Formula & Space group & Functional & Formation energy from the elements [eV atom⁻¹] & measured \\
\hline
tetragonal Cu$_3$PbS$_4$ & I$\bar{4}$2m & DFT-r2SCAN & -0.34 & - \\
SrIn2P2 & P63/mmc & DFT-r2SCAN & -0.79 & - \\
La3TeS2 & P-3m1 & DFT-r2SCAN & -2.22 & - \\
hexagonal GaAuMg & P$\bar{6}$2m & r2SCAN+rVV10 & -0.43 & - \\
CdI2-type SiS$_2$ & - & optB86b-vdW & -0.62 & SiS2 (Ibam): formation enthalpy -0.8658 eV/atom (298 K) \\
monoclinic Ti$_{24}$CaBa$_{15}$O$_{64}$ & Cm & DFT-r2SCAN & -3.34 & - \\
tetragonal Zn$_3$Ru & I4/mmm & DFT-r2SCAN & -0.17 & - \\
perovskite RhPrO$_3$ & - & DFT-r2SCAN & -2.35 & formation enthalpy -1176 kJ/mol (extrapolated from measurements at 875 to 1,325 K, at 298 K, from a solid-state electrochemical cell) \\
monoclinic Ba$_2$Zn$_2$As$_2$O$_{11}$Te & P2$_1$/c & PBE0 & -1.87 & - \\
orthorhombic Sn$_5$Rh$_3$Y$_2$ & Cmc2$_1$ & DFT-r2SCAN & -0.76 & - \\
monoclinic Al$_2$Cu$_2$TeS$_3$ & C2 & DFT-HSE06 & -0.83 & - \\
orthorhombic SnCu$_2$SeS$_2$ & Imm2 & r2SCAN+rVV10 & -0.40 & - \\